DFT results

Q: What does HSE06 give for Ag2HgI4 (I-42m)?
A: The calculated electronic band gap is 2.4 eV.
In experiments on Ag2HgI4 (I-4), the band gap is 2.45 eV (nanostructure, diffuse reflectance).

Task: estimate the PBEsol result for Cd4MnSe2Te3 (Imm2, #44) (remark: not the ground state).
Answer: volume 31 Å^3/atom

Task: estimate the r2SCAN-L result for Y2ZnSb (Amm2).
Answer: volume 25 Å^3/atom

Q: What does r2SCAN-L give for Ga3GeSe2 (Immm, #71)?
A: The enthalpy of formation is -0.2 eV atom⁻¹.

Q: What does PET-OMat-S+D3(BJ) (machine-learned potential) give for TeSe3O8 (Ama2, #40) (under uniaxial strain of -1% in the [010] direction) (remark: without LO-TO splitting)?
A: The highest optical phonon frequency at Γ is 861 cm^-1.

Q: What does r2SCAN give for Al2SiS (I-42d, #122) (under uniaxial strain of -2% in the [100] direction)?
A: The lowest Γ-point phonon frequency excluding acoustic modes (imaginary reported as negative) is 127.0 cm^-1, the mean κ_lat (T = 300 K) is 24.72 W/mK, the lattice thermal conductivity perpendicular to the c axis at 300 K is 24.89 W/mK, the lattice contribution to the c-axis thermal conductivity at 300 K is 24.37 W/mK and the average lattice thermal conductivity of the isotopically pure crystal at 300 K is 24.90 W/mK.

Task: estimate the optB88-vdW result for MgZn4SSe4 (I-4m2, #119) (+2% [001] uniaxial strain, lateral dimensions fixed).
Answer: calculated electronic band gap 1.3 eV

Task: estimate the HSE06 result for HgBe3STe3 (Amm2).
Answer: electron band mass 0.16 m_e